DFT results

We ran r²SCAN on a (30-31) slab of BaRh6B4 in P6/mmm, No. 191 and found that its WF is 3.88 eV.

We ran r²SCAN+rVV10 on a (001) slab of La5SbTe4 in I4/m, No. 87 and found that its WF is 2.87 eV.

When a (40-1) slab of Ac3Zn2Si4 in C2/m, No. 12 is calculated with r²SCAN+rVV10, the WF is 3.44 eV.

When a (011) slab of Mn3FeGe2 in Ibam, No. 72 is calculated with r²SCAN, the WF is 4.46 eV.

When a (10-11) slab of ternary skutterudite Ge3Ir2Se3 is calculated with r²SCAN+rVV10, the WF is 4.81 eV.

When a (105) slab of BaZnSb2 in I4/mmm, No. 139 is calculated with r²SCAN, the WF is 3.47 eV.

We ran r²SCAN+rVV10 on the (01-18) surface of Ca2N in R-3m and found that its WF is 2.62 eV. As measured, Ca2N (R-3m) has a work function of 3.5 eV (photoemission).

We ran r²SCAN on a (411) slab of Zr5AlPb2 in I4/mcm, No. 140 and found that its WF is 3.80 eV.

We ran r²SCAN on a (110) slab of Fe2NiB in Pnma, No. 62 and found that its WF is 4.62 eV.

We ran r²SCAN+rVV10 on the (331) surface of RuAuBe2 in Fm-3m and found that its WF is 4.98 eV.

When a (0001) slab of C40 NbSi2 in P6222, No. 180 is calculated with r²SCAN, the WF is 4.03 eV. In the lab, NbSi2 (P6222) shows a work function of 4.18 eV (298 K).

We ran r²SCAN on the (120) surface of Er11Ir4Tl9 in Cmmm and found that its WF is 3.54 eV.

When a (011) slab of Ba2CaGe2N2 in P21/m, No. 11 is calculated with r²SCAN, the WF is 2.42 eV.

We ran r²SCAN on the (211) surface of ScNi2 in Fd-3m (no spin) and found that its WF is 3.92 eV.

We ran r²SCAN on a (11-21) slab of Ni2NbGa in P63/mmc, No. 194 and found that its WF is 4.48 eV.

When the (332) surface of Hf2Pd in I4/mcm is calculated with r²SCAN, the WF is 3.99 eV.

We ran r²SCAN+rVV10 on the (11-1) surface of RbIn2As2 in C2/m and found that its WF is 3.69 eV.

We ran r²SCAN on a (010) slab of BaLaSi2 in Cmcm, No. 63 and found that its WF is 2.14 eV.

We ran r²SCAN on the (001) surface of La2Cu2Al in Immm and found that its WF is 2.05 eV.

We ran r²SCAN on a (023) slab of YSc2O4 in Cmcm, No. 63 and found that its WF is 3.53 eV.

When the (010) surface of LaRhGa4 in Cmcm is calculated with r²SCAN, the WF is 4.17 eV.

We ran r²SCAN on the (201) surface of LiTiGa6 in P4/mmm and found that its WF is 4.13 eV.

When a (11-20) slab of Zr5ZnSn3 in P63/mcm, No. 193 is calculated with r²SCAN, the WF is 4.18 eV.

We ran r²SCAN on a (100) slab of Ti6MoCo5 in Immm, No. 71 and found that its WF is 4.33 eV.

We ran r²SCAN on a (111) slab of Tb5Tl3 in I4/mcm, No. 140 and found that its WF is 3.42 eV.

We ran r²SCAN on the (10-12) surface of ScHf3 in P63/mmc and found that its WF is 3.48 eV.

We ran r²SCAN on a (111) slab of V5C2 in C2/m, No. 12 and found that its WF is 3.91 eV.

We ran r²SCAN on a (110) slab of Ho3InN in Pm-3m, No. 221 and found that its WF is 2.76 eV.

When a (210) slab of FeSi-type TcSi is calculated with r²SCAN, the WF is 4.41 eV.

We ran r²SCAN+rVV10 on a (103) slab of AgSn2Se3 in Immm, No. 71 and found that its WF is 4.70 eV.

We ran r²SCAN on a (100) slab of VMo4Si3 in I4/mcm, No. 140 and found that its WF is 4.00 eV.

When a (111) slab of Zr4AuIn3 in P4/mmm, No. 123 is calculated with r²SCAN+rVV10, the WF is 3.88 eV.